Computed values

GW (G0W0 from HSE06) run on tetragonal ZnHgF4 in I41/a, tetragonal finished: calculated band gap Eg = 5.81 eV
DFT (r2SCAN) run on monoclinic MoAlNd2O6 in P21/c, monoclinic (remark: 4f levels left out) finished: calculated band gap Eg = 2.02 eV
r2SCAN+U run on monoclinic MnCoZn2O4 in Pm, monoclinic finished: calculated band gap Eg = 0.28 eV
r2SCAN+rVV10 run on Cs2CaTe2 in Ibam finished: calculated band gap Eg = 2.73 eV
r2SCAN+rVV10 run on triclinic IrNbAlTe5 in P-1, triclinic finished: calculated band gap Eg = 0.00 eV
DFT (r2SCAN) run on trigonal Pd5NiBa3 in P-3m1, trigonal finished: calculated band gap Eg = 0.00 eV
evGW0 run on monoclinic LiSi2O3N in Pc, monoclinic finished: calculated band gap Eg = 8.03 eV
r2SCAN+rVV10 run on monoclinic BiSb2S5 in C2, monoclinic finished: calculated band gap Eg = 1.44 eV
r2SCAN+rVV10 run on monoclinic FeBiO3 in Cc, monoclinic finished: calculated band gap Eg = 1.29 eV
DFT (r2SCAN) run on hexagonal Ga3Cr2Ti3O in P63/mcm, hexagonal finished: calculated band gap Eg = 0.00 eV
r2SCAN+U run on orthorhombic SnCu3O5 in P212121, orthorhombic finished: calculated band gap Eg = 1.43 eV
hybrid DFT (HSE06) run on orthorhombic ZnO in Cmmm, orthorhombic finished: calculated band gap Eg = 2.07 eV; vs lab value: ZnO (wurtzite, P63mc): band gap = 3.2 eV
r2SCAN+rVV10 run on monoclinic In2SbSe5 in Pm, monoclinic finished: calculated band gap Eg = 0.00 eV
DFT (r2SCAN) run on tetragonal SnNi8 in I4/mmm, tetragonal finished: calculated band gap Eg = 0.00 eV
r2SCAN+rVV10 run on monoclinic WZrO5 in C2/m, monoclinic finished: calculated band gap Eg = 2.45 eV
hybrid DFT (HSE06) run on orthorhombic Al2GeO5 in Cmcm, orthorhombic finished: calculated band gap Eg = 6.11 eV
r2SCAN+rVV10 run on triclinic AgInO5As in P-1, triclinic finished: calculated band gap Eg = 0.82 eV
r2SCAN+rVV10 run on orthorhombic BiZnNa in Pnma, orthorhombic finished: calculated band gap Eg = 0.00 eV
DD-RSH-CAM run on monoclinic Al7O2F17 in C2, monoclinic finished: calculated band gap Eg = 11.90 eV
DFT (r2SCAN) run on cubic Ru2P in Fm-3m, cubic finished: calculated band gap Eg = 0.00 eV
hybrid DFT (HSE06) run on MnGa2S4 in Pna21 finished: calculated band gap Eg = 3.24 eV; vs lab value: MnGa2S4 (I-4): band gap = 3.75 eV (single crystal, along c, spectroscopic ellipsometry)
hybrid DFT (HSE06) run on NaFeMoO5 in C2/c finished: calculated band gap Eg = 2.91 eV
r2SCANh run on CaY2O4 in Fd-3m finished: calculated band gap Eg = 5.66 eV
GW (G0W0 from r2SCAN) run on trigonal Be2Mg3SiON4 in P3m1, trigonal finished: calculated band gap Eg = 6.29 eV
r2SCAN+rVV10 run on monoclinic Mo2SnO7 in C2/c, monoclinic finished: calculated band gap Eg = 0.00 eV
hybrid DFT (HSE06) run on MgB4ON4 in P3m1 finished: calculated band gap Eg = 5.50 eV
DFT (r2SCAN) run on triclinic ZnGeC in P-1, triclinic finished: calculated band gap Eg = 0.00 eV
DFT (r2SCAN) run on hexagonal MnTi11O4 in P63/mmc, hexagonal finished: calculated band gap Eg = 0.00 eV
DD-r2SCANH with spin-orbit coupling run on rhombohedral BaC2 in R-3m, rhombohedral finished: calculated band gap Eg = 3.45 eV
DFT (r2SCAN) run on cubic Mn3GeB in Pm-3m, cubic finished: calculated band gap Eg = 0.00 eV
r2SCAN+rVV10 run on triclinic VNbO4F2 in P1, triclinic finished: calculated band gap Eg = 2.00 eV
DFT (r2SCAN) run on RaRhCuH6 in P-6m2 finished: calculated band gap Eg = 0.00 eV